Calculated properties

PBEsol gives NaYSe2 (#166) (-1.6% biaxial strain parallel to (0001)) a volume of 24.4 Å^3/atom.
r2SCAN predicts that hexagonal close-packed Y (+0.5% biaxial strain parallel to (0001)) has a room-temperature resistivity of 58.5 micro-ohm cm. In the lab, unstrained Y (hcp, P63/mmc) shows a resistivity of 58.8 μΩ cm (298 K).
r2SCAN gives alpha-Sc (at 4 GPa) a DOS within ~0.2 eV of EF of 1.682 states/eV per atom and a Fermi velocity averaged over the Fermi surface of 2.745 10⁵ m/s.
LDA predicts that hexagonal Ag2O has a volume of 13.1 Å^3/atom. Experimentally, Ag2O (Pn-3m) has a volume of 17.50 Å³/atom (diffraction).